Task: estimate the TPSS result for famatinite (Cu3SbS4) (ε_biax = +3% in the (100) plane).
Answer: computed band gap 0.00 eV
When unstrained Cu3SbS4 (famatinite, I-42m) is measured, the band gap is 0.74 eV (298 K).

Q: What does TASK give for MgZnSSe in P3m1, trigonal (ε_biax = +3% in the (0001) plane)?
A: The computed band gap is 3.09 eV.

Q: What does DFT (LDA) give for TaSnSe4 in P-6m2, hexagonal?
A: The computed band gap is 0.00 eV.

Q: What does HSE06@PBE give for SrPbO3 in I4/mcm (on the lattice of BaPbO3)?
A: The computed band gap is 0.38 eV.
As measured, unstrained SrPbO3 (Pnma) has a band gap of 1.76 eV (optical).

Q: What does DFT-PBEsol give for caesium silver bismuth bromide in P4/mmm, tetragonal (P4/mmm atomic arrangement with 67% mixed pairs) (remark: doubtful: the gap is so narrow that the bands may be crossed or inverted)?
A: The computed band gap is 0.05 eV.
Experimentally, Cs2AgBiBr6 (Fm-3m) has a band gap of 2.3 eV (indirect).

Q: What does LAK give for TiNbSi4 in Pmma, orthorhombic (-4.5% biaxial (001) strain at constant perpendicular cell length)?
A: The computed band gap is 0.00 eV.

Task: estimate the revPBE result for hexagonal close-packed zirconium (uniaxial strain ∥ [0001]: +1%).
Answer: computed band gap 0.00 eV
Experimentally, unstrained Zr (hexagonal, P63/mmc) has a band gap of 0 eV (a metal, no gap).

Task: estimate the rev-vdW-DF2 result for BiGaSe2Te in P3m1, trigonal (P = 1 GPa).
Answer: computed band gap 0.00 eV

Task: estimate the SCAN result for lithium bismuthate in R-3c, rhombohedral (ε_biax = -3% in the (0001) plane).
Answer: computed band gap 0.98 eV
In the lab, unstrained LiBiO3 (Pccn) shows an optical gap of 1.7 eV (diffuse reflectance).

Task: estimate the HSEsol result for GeBi2Sb2Te7 in P3m1, trigonal (remark: doubtful: the step to a band edge, which was taken from another method's bands, may not hold here).
Answer: computed band gap 0.49 eV

Q: What does HSE06@PBE give for indium gallium zinc oxide in R3m, rhombohedral (ε_biax = +1.5% in the (0001) plane)?
A: The computed band gap is 2.78 eV.
In experiments on unstrained InGaZnO4 (R-3m), the band gap is 3.27 eV (powder, optical gap).

Q: What does AM05 give for A15 Nb3Al in Pm-3n?
A: The computed band gap is 0.00 eV.
In the lab, Nb3Al (Pm-3n) shows a band gap of 0 eV (a metal, no gap).

Q: What does DFT (LDA) give for WVSeTe3 in P3m1 (+2.4% biaxial strain in the (0001) plane)?
A: The computed band gap is 0.00 eV.

Task: estimate the HSE06@PBE result for ZnGe2O5 in P-1, triclinic.
Answer: computed band gap 4.00 eV

Task: estimate the DFT (LDA) result for Ca2BiTaO6 in Pmm2, orthorhombic.
Answer: computed band gap 1.47 eV

Task: estimate the PBE0@PBE result for rock-salt zinc monoxide in Fm-3m, cubic (ε_biax = -2% in the (111) plane).
Answer: computed band gap 3.24 eV
Measurements on unstrained ZnO (wurtzite, P63mc) find a band gap of 3.37 eV.

Q: What does HSE06@PBE give for InGaAlN3 in P3m1 (+1.2% uniaxial strain along [0001])?
A: The computed band gap is 1.84 eV.

Task: estimate the MS2 result for BaAl4 in I4/mmm, tetragonal (P = 8 GPa).
Answer: computed band gap 0.00 eV

Task: estimate the GW (G₀W₀@PBEsol) result for ScCuS2 in P3m1.
Answer: computed band gap 1.83 eV
In the lab, it shows a band gap of 2.05 eV (powder, diffuse reflection spectroscopy).

Task: estimate the WC result for niobium(IV) oxide in I41/amd, tetragonal (+3% biaxial (001) strain at constant perpendicular cell length).
Answer: computed band gap 0.00 eV
In the lab, unstrained NbO2 (I41/a) shows a band gap of 0.88 eV.

Task: estimate the DFT (r2SCAN) result for K2ClBr in C2/m, monoclinic.
Answer: computed band gap 5.26 eV

Task: estimate the r2SCAN+D4 result for MgZnO2 in Cm.
Answer: computed band gap 2.60 eV
As measured, Mg0.5Zn0.5O (alloy) has a band gap of 4.5 eV (film, metastable solid solution).

Q: What does MS2 give for In2GaP2Bi in P3m1, trigonal (-1.5% biaxial (0001) strain at constant perpendicular cell length)?
A: The computed band gap is 0.00 eV.

Task: estimate the DFT-PBEsol result for PbSi2Ge3 in C222, orthorhombic (ε_biax = -3% in the (010) plane).
Answer: computed band gap 0.00 eV

Task: estimate the DFT (LDA) result for MoVS2Se2 in P-6m2, hexagonal (+1.5% biaxial (0001) strain at constant perpendicular cell length).
Answer: computed band gap 0.00 eV

Q: What does HSE06@PBE give for a sheet of germanium(II) sulfide?
A: The computed band gap is 1.80 eV.

Task: estimate the GW (G₀W₀@PBE) result for InAlN2 in P3m1, trigonal (P = 5 GPa).
Answer: computed band gap 2.03 eV
In the lab, Al0.5In0.5N (alloy, wurtzite, P63mc) shows an optical gap of 2.56 eV (film, sputtered on sapphire, degenerate n-type 10^20-10^21 cm-3, Burstein-Moss shifted).

Task: estimate the DFT-PBE result for SnSi5 in P3m1, trigonal (in the GeSi5 lattice).
Answer: computed band gap 0.00 eV

Q: What does DFT-PBE give for Sn2STe in Pm, monoclinic (ε_biax = -1.5% in the (010) plane)?
A: The computed band gap is 0.00 eV.

Task: estimate the DFT (LDA) result for InGaAl2O6 in R3 (+3% uniaxial strain along [11-20], other dimensions held).
Answer: computed band gap 2.71 eV

Q: What does HSE06@PBE give for GaAlB2N4 in Cm, monoclinic (Cm atomic arrangement with 54% mixed pairs)?
A: The computed band gap is 5.41 eV.

Task: estimate the WC result for B2AlP2As in P3m1.
Answer: computed band gap 0.45 eV